K2Co(HPO3)2·2H2O (C2/m): calculated and measured properties

### Volume
| source | value | notes |
|---|---|---|
| r2SCAN+U | 11.6 Å³/atom | calculated |
| DFT (r2SCAN) | 11.56 Å³/atom | calculated |
| expt. | 11.56 Å³/atom | 295 K, diffraction |